Calculated properties

compound & symmetry & system & theory & remark & result & experiment \\
\hline
InGaAlSb3 & P3m1 & - & DFT-r2SCAN & - & calculated smallest valence-to-conduction band gap at the same k-point 0.163 eV & - \\
rock-salt AgF & Fm-3m & +0.75% biaxial strain in the (001) plane & PET-MAD-S 1.6 (machine-learned potential) & - & average volume per atom 15 Å³/atom & unstrained AgF (Fm-3m): volume 14.89 Å³/atom (diffraction) \\
PtPdTe4 & C2/m & - & DFT-PBEsol & - & shortest center-to-vertex distance in the Pd coordination polyhedron 2.694 Å; longest Pd bond length in the first coordination shell 2.707 Å & - \\
Mo$_{7}$Ta & C2/m & 16 GPa & DFT (LDA) & - & average DOS within approximately ±0.2 eV of the Fermi level 0.544 states/eV per atom & - \\
WMo$_{3}$Te$_{8}$ & Imm2 & - & rev-vdW-DF2 & - & average volume per atom 25 Å³/atom & - \\
TiZrSr$_{2}$O$_{6}$ & P4/mmm & - & rigid-ion Morse (force field) & - & average volume per atom 13 Å³/atom & - \\
In$_{2}$Se & I4/mmm & - & SevenNet-l3i5 (machine-learned potential) & doubtful: it relaxed to a cell whose proportions differ from the given one's by over 8% & wavenumber of the lowest-lying optical phonon at the Brillouin zone centre (negative if imaginary) 62.66 cm^-1 & - \\
Ga$_{3}$Ag$_{3}$Ca$_{2}$ & Pm & - & DFT-PBE & - & shortest center-to-vertex distance in the Ca coordination polyhedron 3.155 Å; longest Ca bond length in the first coordination shell 3.922 Å & - \\